Relaxed structures from a DFT study of interstitial Ag in MgAl2O4 (Fd-3m)

They can include metastable forms and reference structures, such as a clean host or a free molecule. Learned potentials proposed many of the starting structures, and made any amorphous part.

A periodic cell (AgAl24Mg12O48, net moment 1 μB), relaxed in DD-RSH-CAM with forces of up to 0.16 eV/Å left:
85
Lattice="-8.0847 -4.0424 4.0424 -4.0424 4.0424 8.0847 -4.0424 8.0847 -4.0424" pbc="T T T"
Al -4.02 6.079 -2.049
O -6.029 6.174 -1.937
O -4.141 6.17 -0.154
O -9.967 3.924 -0.116
O -5.858 7.989 -0.123
Al -2.034 2.039 -0.005
Al -8.035 3.984 0.042
Al -6.008 6.04 0.019
O -3.925 1.945 0.112
O -6.114 4.112 0.144
O -7.872 5.795 0.092
Mg -11.096 5.1 0.956
Mg -7.049 1.003 1.07
Mg -6.971 9.144 1.054
O -3.855 0.112 1.771
O -10.215 1.925 1.899
O -2.143 1.928 1.912
O -7.943 4.138 1.93
O -6.146 5.942 1.909
Al -10.11 0.019 2.014
Al -1.976 0.044 1.988
Al -4.039 2.055 2.046
Al -6.044 4.043 2.042
Al -8.055 6.059 2.031
O -12.22 3.929 2.094
O -9.973 6.18 2.121
Mg -4.341 -1.847 2.194
O -8.244 -0.075 2.154
O -5.946 2.148 2.193
O -4.159 3.954 2.162
O -8.099 7.973 2.201
Mg -9.127 3.07 3.026
Mg -5.055 7.095 3.035
Ag -4.606 -0.227 3.816
O -10.053 -0.082 3.936
O -8.177 6.142 3.937
O -9.92 7.905 3.876
O -8.245 -1.862 3.951
O -4.132 2.224 3.989
O -5.969 3.955 3.96
Al -12.105 4.06 4.03
Al -10.072 6.037 4.027
Al -8.029 8.073 4.03
Al -8.225 0.057 4.084
Al -6.164 2.094 4.102
Al -4.062 4.073 4.076
O -8.096 2.014 4.234
O -10.231 4.166 4.168
O -11.991 5.98 4.163
O -6.145 8.228 4.165
O -7.961 10.002 4.15
O -6.506 0.274 4.299
Mg -10.957 8.979 4.886
Mg -11.138 1.036 5.079
Mg -7.077 5.056 5.09
O -10.209 5.974 5.944
O -7.976 8.215 5.922
O -6.242 1.947 6.04
O -12.009 4.176 5.953
O -3.94 4.192 5.987
Al -6.151 0.012 6.088
O -8.079 0.172 6.08
Al -8.142 2.039 6.105
Al -10.127 4.063 6.09
Al -12.094 6.079 6.056
O -12.213 8.102 6.146
O -10.029 2.163 6.23
O -8.221 3.94 6.217
O -13.972 6.227 6.187
O -5.969 6.212 6.183
Mg -9.15 -1.014 7.126
Mg -5.039 3.051 7.08
Mg -9.068 7.084 7.067
O -10.006 3.95 7.979
O -12.197 6.186 7.959
Al -10.176 2.039 8.091
O -8.221 2.143 8.118
Al -8.078 4.105 8.05
Al -14.129 6.083 8.095
O -10.25 0.136 8.22
O -12.046 1.935 8.222
O -6.146 4.199 8.16
O -10.243 1.902 9.982
Al -10.149 0.007 10.112
Al -12.132 2.067 10.146

A periodic cell (AgAl24Mg12O48, charge +5), relaxed in HSE06 with forces of up to 0.18 eV/Å left:
85
Lattice="-8.0847 -4.0424 4.0424 -4.0424 4.0424 8.0847 -4.0424 8.0847 -4.0424" pbc="T T T"
Al -4.044 6.1 -2.022
O -6.013 6.198 -1.941
O -9.952 3.93 -0.094
O -4.172 6.241 -0.116
O -6.117 7.96 -0.138
Al -2.077 2.071 0.024
Al -8.072 3.897 0.013
Al -5.989 6.023 0.015
O -4.013 1.899 0.141
O -6.212 4.184 0.099
O -7.963 6.136 0.083
Mg -11.076 5.086 0.987
Mg -7.045 0.969 1.056
O -10.255 1.937 1.898
O -2.202 1.936 1.93
O -7.977 4.149 1.876
O -6.188 5.944 1.9
Mg -7.692 9.944 1.87
Al -10.123 0.023 2.049
Al -1.973 0.064 2.005
Al -4.074 2.116 1.97
Al -6.071 4.05 2.029
O -8.175 8 1.957
O -3.967 0.1 2.101
O -12.263 3.964 2.139
Al -8.069 5.984 2.087
O -9.94 6.164 2.128
Al -10.171 8.036 2.052
Mg -4.452 -1.844 2.188
O -8.23 -0.072 2.188
O -5.954 2.156 2.157
O -4.165 3.951 2.181
Mg -9.083 3 3.019
Mg -5.097 7.132 3.001
O -8.13 6.201 3.917
O -9.865 7.928 3.86
O -8.245 -1.907 3.963
O -10.067 -0.088 3.958
Ag -4.047 0.006 4.05
O -4.179 1.963 3.974
Al -6.154 2.077 4.042
O -5.931 3.916 3.958
Al -12.014 4.076 4.038
Al -4.07 4.202 4.044
Al -10.065 6.03 4.033
O -7.987 9.993 3.999
Al -8.213 -0.017 4.062
O -10.16 4.146 4.142
O -11.983 5.966 4.137
O -6.027 0.142 4.196
O -7.971 1.86 4.174
Al -8.034 8.055 4.174
O -6.191 8.215 4.175
Mg -10.934 8.964 4.937
Mg -11.144 1.058 5.081
Mg -7.053 5.064 5.062
O -3.961 3.965 5.943
O -11.997 4.13 5.911
O -10.205 5.963 5.926
O -7.964 0.094 5.961
O -6.129 1.902 5.998
Al -12.113 6.003 6.035
O -8.015 8.249 5.986
Al -8.099 2.001 6.079
Al -10.104 4.035 6.05
O -9.973 2.121 6.202
O -8.17 3.894 6.155
O -13.95 6.221 6.188
O -5.98 6.18 6.216
O -12.224 8.177 6.199
Mg -9.151 -1.028 7.112
Mg -9.131 7.079 7.079
Mg -5.251 3.179 7.205
O -9.994 3.928 7.967
Al -8.151 4.088 7.967
O -12.186 6.129 7.952
Al -10.183 2.032 8.068
O -8.198 2.151 8.143
Al -14.087 6.068 8.116
O -10.276 0.128 8.193
O -12.083 1.971 8.232
O -6.32 4.215 8.282
O -10.32 1.879 9.997
Al -10.114 0.008 10.113
Al -12.157 2.097 10.149

A periodic cell (AgAl24Mg12O48, atomic moments summing to 0.7 μB), relaxed in r2SCAN:
85
Lattice="-8.0847 -4.0424 4.0424 -4.0424 4.0424 8.0847 -4.0424 8.0847 -4.0424" pbc="T T T"
Al -4.021 6.099 -2.043
O -5.919 6.124 -1.934
O -5.945 7.997 -0.151
O -9.991 3.954 -0.13
O -4.138 6.223 -0.135
Al -2.106 1.995 -0.043
Al -6.03 6.095 0
O -3.991 1.885 0.137
Al -8.06 4.022 0.06
O -6.147 4.196 0.099
O -7.93 5.92 0.151
Mg -11.049 5.257 0.911
Mg -7.114 9.108 0.963
Mg -7.062 1.029 1.055
O -3.763 -0.296 1.739
O -10.208 1.939 1.901
O -2.221 1.886 1.903
O -7.967 4.172 1.937
O -6.166 6.017 1.904
Al -10.117 0.025 2.018
Al -1.974 -0.01 1.952
Al -4.067 2.219 2.011
Al -6.071 4.165 2.005
Al -8.091 6.077 2.035
Al -10.155 7.969 2.036
O -6.013 2.349 2.066
O -12.215 3.984 2.08
O -4.162 4.062 2.123
O -8.205 7.969 2.113
O -8.223 -0.102 2.158
O -9.946 6.035 2.284
Mg -4.485 -1.936 2.433
Mg -9.102 3.05 3.039
Mg -5.067 7.127 3.031
Ag -5.194 0.27 3.159
O -8.394 -2.015 3.894
O -10.057 -0.108 3.935
O -5.983 4.061 3.941
O -9.945 7.924 3.901
O -4.114 2.341 3.977
Al -12.121 4.079 4.013
Al -4.059 4.158 4.045
O -8.145 6.197 3.962
Al -8.053 8.088 4.021
Al -8.159 -0.101 4.097
Al -6.138 2.258 4.088
Al -10.061 6.028 4.086
O -6.163 8.25 4.14
O -7.976 10.007 4.128
O -7.983 1.873 4.161
O -10.212 4.138 4.202
O -12.013 5.983 4.173
O -6.486 -0.674 4.428
Mg -10.984 9.05 4.905
Mg -11.112 1.074 5.021
Mg -7.119 5.081 5.099
O -6.207 1.852 5.935
O -3.991 4.178 5.942
O -7.972 8.227 5.941
O -8.095 0.112 6.036
O -12.03 4.183 5.953
O -10.214 5.978 5.973
Al -8.138 1.964 6.074
Al -10.132 4.042 6.086
Al -12.128 6.076 6.057
O -14.031 6.199 6.144
O -6.024 6.226 6.137
O -10.035 2.152 6.182
O -8.212 3.899 6.172
O -12.238 8.139 6.164
Mg -5.058 3.015 7.035
Mg -9.176 -1.054 7.101
Mg -9.086 7.107 7.077
O -8.232 2.059 7.973
O -10.004 3.93 7.984
Al -8.081 3.996 8.049
O -12.221 6.203 7.952
Al -10.159 2.026 8.065
O -6.189 4.146 8.097
Al -14.152 6.099 8.079
O -10.25 0.134 8.182
O -12.055 1.969 8.195
O -10.298 1.873 9.96
Al -10.199 -0.025 10.081
Al -12.184 2.041 10.121
